Simulation summary

DFT (PBE) run on BaNaAgSnSe₄ in C2, under an applied pressure of 2 GPa finished: longest distance from Ba to its first shell of neighbours = 3.446 Å, change in volume = -5.934 %
r2SCAN meta-GGA run on NiAs-type CrSb in P63/mmc, at 5 GPa finished: volume = 20.0 Å³ per atom [experiment: CrSb (P63/mmc) at ambient pressure: volume 19.88 Å³/atom (diffraction)]
DFT-LDA run on Ni in Fm-3m finished: bulk modulus = 259 GPa [experiment: bulk modulus 176 GPa (polycrystal, annealed, commercial purity)]
HSE06 hybrid DFT run on GeSi2O6 in C222 finished: computed smallest direct gap = 6.234 eV